First-principles data

DFT (r2SCAN) predicts that orthorhombic LuMoO3 (#62) has a largest atomic magnetic moment of 1.50 μB, a magnetic polarization J of 0.00 T and a magnetic energy difference ΔE = E_other − E_FM (lowest-energy other order) of -145 meV per magnetic atom.
DFT (r2SCAN) gives LiZr3Zn2N (Fd-3m) a largest atomic magnetic moment of 0.19 μB, a magnetic polarization J of 0.17 T, an unsigned degree of spin polarisation at E_F of 29 % and a magnetic energy difference ΔE = E_other − E_FM (lowest-energy other order) of 10 meV per magnetic atom.
r2SCAN+U gives triclinic perovskite BiNiO3 a largest atomic magnetic moment of 1.66 μB, a magnetic polarization J of 0.00 T and a magnetic energy difference ΔE = E_other − E_FM (lowest-energy other order) of -57 meV per magnetic atom. Experiment gives it an ordered moment of 1.76 μB (for Ni, 5 K, neutron powder diffraction).
r2SCAN+U gives rhombohedral Mg13Mn14O42 (#148) a largest atomic magnetic moment of 2.62 μB, a magnetic polarization J of 0.69 T, an unsigned degree of spin polarisation at E_F of 100 % and a magnetic energy difference ΔE = E_other − E_FM (lowest-energy other order) of 10 meV per magnetic atom.
DFT (r2SCAN) gives monoclinic Hf3MnN5Sc (#8) a largest atomic magnetic moment of 3.96 μB, a magnetic polarization J of 0.00 T, an unsigned degree of spin polarisation at E_F of 0.00 % and a magnetic energy difference ΔE = E_other − E_FM (lowest-energy other order) of -46.8 meV per magnetic atom.
DFT (r2SCAN) predicts that tetragonal CrNbO4 (#109) has a largest atomic magnetic moment of 2.37 μB, a magnetic polarization J of 0.00 T and a magnetic energy difference ΔE = E_other − E_FM (lowest-energy other order) of -3 meV per magnetic atom.
DFT (r2SCAN) predicts that CoPd2 (I4/mmm) has a largest atomic magnetic moment of 2.25 μB, a magnetic polarization J of 0.76 T, an unsigned degree of spin polarisation at E_F of 60 % and a magnetic energy difference ΔE = E_other − E_FM (lowest-energy other order) of 48 meV per magnetic atom.
r2SCAN+U predicts that Li3FeAl2O6 (I-42d) has a largest atomic magnetic moment of 3.79 μB, a magnetic polarization J of 0.00 T and a magnetic energy difference ΔE = E_other − E_FM (lowest-energy other order) of -2 meV per magnetic atom.
DFT (r2SCAN) predicts that Eu6Cl3F11 (Pm) (remark: the magnetic order is undecided) has a largest atomic magnetic moment of 6.51 μB, a magnetic polarization J of 1.34 T, an unsigned degree of spin polarisation at E_F of 100 % and a magnetic energy difference ΔE = E_other − E_FM (lowest-energy other order) of 0.0 meV per magnetic atom.
DFT (r2SCAN) predicts that Co3NiAlSi3 (Pm) (remark: the magnetic order is undecided) has a largest atomic magnetic moment of 0.72 μB, a magnetic polarization J of 0.18 T, an unsigned degree of spin polarisation at E_F of 30 % and a magnetic energy difference ΔE = E_other − E_FM (lowest-energy other order) of 3 meV per magnetic atom.
r2SCAN+U predicts that triclinic Cu3FNi4O27P8Rb (#1) (remark: the magnetic order is undecided) has a largest atomic magnetic moment of 1.73 μB, a magnetic polarization J of 0.02 T and a magnetic energy difference ΔE = E_other − E_FM (lowest-energy other order) of -4 meV per magnetic atom.
DFT (r2SCAN) predicts that cubic Fe3NiZr2 (#215) has a largest atomic magnetic moment of 2.49 μB, a magnetic polarization J of 0.69 T, an unsigned degree of spin polarisation at E_F of 24 % and a magnetic energy difference ΔE = E_other − E_FM (lowest-energy other order) of 57 meV per magnetic atom.
DFT (r2SCAN) predicts that V7S13 (P1) has a largest atomic magnetic moment of 1.76 μB, a magnetic polarization J of 0.29 T and a magnetic energy difference ΔE = E_other − E_FM (lowest-energy other order) of 10 meV per magnetic atom.
DFT (r2SCAN) gives CoSc10AlTa2Nb10O48 (P1) a largest atomic magnetic moment of 2.89 μB, a magnetic polarization J of 0.00 T and a magnetic energy difference ΔE = E_other − E_FM (lowest-energy other order) of -2 meV per magnetic atom.
DFT (r2SCAN) predicts that monoclinic AsFeNi (#6) has a largest atomic magnetic moment of 2.89 μB, a magnetic polarization J of 0.00 T, an unsigned degree of spin polarisation at E_F of 0.00 % and a magnetic energy difference ΔE = E_other − E_FM (lowest-energy other order) of -73 meV per magnetic atom.
DFT (r2SCAN) gives Co5Pt4 (P4/mmm) a largest atomic magnetic moment of 2.20 μB, a magnetic polarization J of 1.15 T, an unsigned degree of spin polarisation at E_F of 60 % and a magnetic energy difference ΔE = E_other − E_FM (lowest-energy other order) of 52 meV per magnetic atom.